DFT results

According to r2SCAN meta-GGA, Ge5SSe2Te2 (R-3m) has a unit-cell parameter a of 4.048 Å, a c-axis length of 49.33 Å, a mass density of 5.753 g/cm^3, a nearest-neighbor distance averaged over all atoms of 2.839 Å, a minimum first-shell distance around Ge of 2.755 Å and a longest Ge–X distance (X = first-shell neighbor) of 2.945 Å.
At the r2SCAN meta-GGA level, PdTe5 (C2/m) ((001)-plane biaxial strain: +1%) shows a unit-cell parameter a of 8.051 Å, a unit-cell parameter b of 4.146 Å, a c-axis length of 10.88 Å, a mass density of 6.816 g/cm^3, a nearest-neighbor distance averaged over all atoms of 2.812 Å and a minimum first-shell distance around Te of 2.695 Å.
According to r2SCAN meta-GGA, PbGeTe6 (P4/mmm) has a unit-cell parameter a of 6.316 Å, a c-axis length of 6.369 Å, a mass density of 6.831 g/cm^3, a nearest-neighbor distance averaged over all atoms of 3.158 Å, a minimum first-shell distance around Te of 3.158 Å and a longest Te–X distance (X = first-shell neighbor) of 3.185 Å.
At the HSE06+D3 level, C2H12N12O4 (C2/c) (at 2 GPa) shows a unit-cell parameter a of 20.08 Å, a unit-cell parameter b of 4.127 Å, a c-axis length of 14.67 Å, a mass density of 1.752 g/cm^3, a nearest-neighbor distance averaged over all atoms of 1.131 Å and a minimum first-shell distance around O of 0.986 Å. Experiment gives C2H12N12O4 (C2/c) a = 20.62, b = 4.31, c = 15.051 Å (173 K, X-ray diffraction, on the paper's own axes).
According to r2SCAN meta-GGA, La6TiNbBi10 (P-31m) ((0001)-plane biaxial strain: -0.5%) has a unit-cell parameter a of 9.786 Å, a c-axis length of 6.494 Å, a mass density of 9.447 g/cm^3, a nearest-neighbor distance averaged over all atoms of 3.131 Å, a minimum first-shell distance around Bi of 2.953 Å and a longest Bi–X distance (X = first-shell neighbor) of 3.578 Å.
At the r2SCAN meta-GGA level, Pb2SiO4 (Pnma) shows a unit-cell parameter a of 7.455 Å, a unit-cell parameter b of 5.522 Å, a c-axis length of 10.47 Å, a mass density of 7.807 g/cm^3 and a nearest-neighbor distance averaged over all atoms of 1.823 Å. As measured, Pb2SiO4 (monoclinic) has a density of 7.6 g/cm³ (298 K).
At the r2SCAN+D3(BJ) level, TiNb3S4Se4 (P3m1) (at 1.5 GPa) shows a unit-cell parameter a of 3.385 Å, a c-axis length of 24.51 Å, a mass density of 5.261 g/cm^3, a nearest-neighbor distance averaged over all atoms of 2.499 Å, a minimum first-shell distance around Ti of 2.411 Å and a longest Ti–X distance (X = first-shell neighbor) of 2.568 Å.
According to r2SCAN meta-GGA, ZrS (P4/nmm) has a unit-cell parameter a of 3.599 Å, a c-axis length of 5.560 Å, a mass density of 5.686 g/cm^3, a nearest-neighbor distance averaged over all atoms of 2.622 Å, a minimum first-shell distance around Zr of 2.622 Å and a longest Zr–X distance (X = first-shell neighbor) of 2.870 Å. When it is measured, a = 3.55, c = 6.31 Å (tetragonal).
At the DFT (PBEsol) level, Ni5Si (P-62m) shows a unit-cell parameter a of 4.238 Å, a c-axis length of 3.989 Å, a mass density of 8.604 g/cm^3 and a nearest-neighbor distance averaged over all atoms of 2.442 Å.
At the r2SCAN meta-GGA level, CoAuInSb (P2/m) shows a unit-cell parameter a of 5.303 Å, a unit-cell parameter b of 4.053 Å, a c-axis length of 7.360 Å, a mass density of 10.36 g/cm^3, a nearest-neighbor distance averaged over all atoms of 2.639 Å and an angle β between the conventional lattice vectors a and c of 93.53 degrees.
At the r2SCAN+D3(BJ) level, gray As ((0001)-plane biaxial strain: -2.4%) shows a unit-cell parameter a of 3.669 Å, a c-axis length of 11.43 Å, a mass density of 5.603 g/cm^3, a nearest-neighbor distance averaged over all atoms of 2.490 Å, a minimum first-shell distance around As of 2.490 Å and a longest As–X distance (X = first-shell neighbor) of 2.490 Å. Experiment gives unstrained As (arsenic structure, R-3m) a = 3.76, c = 10.555 Å (299 K, X-ray diffraction). Experiment gives unstrained As (grey, R-3m) a density of 5.73 g/cm³ (293 K).
According to DFT (PBEsol), Rh6CoCuGa8 (I4/mmm) has a unit-cell parameter a of 4.208 Å, a c-axis length of 23.79 Å, a mass density of 10.23 g/cm^3 and a nearest-neighbor distance averaged over all atoms of 2.556 Å.